{"formula": "2H-SiC", "sg": "P63mc", "case": "started as wurtzite", "measured": "volume = 10.34 Å³/atom (diffraction)", "xc": "non-SCC DFTB (tight binding)", "cell volume per atom [Å^3/atom]": 10.6}
{"formula": "Sr2RuSnO6", "sg": "I4/m", "xc": "WC", "magnetic moment per atom [μ_B/atom]": 0.20}
{"formula": "Ca4Nb2O9", "sg": "P-3m1", "xc": "r2SCAN", "effective mass of electrons [m₀]": 0.87}
{"formula": "PtNiTe2", "sg": "R3m", "case": "+0.5% biaxial strain in the (0001) plane", "xc": "LDA", "cell volume per atom [Å^3/atom]": 20.5}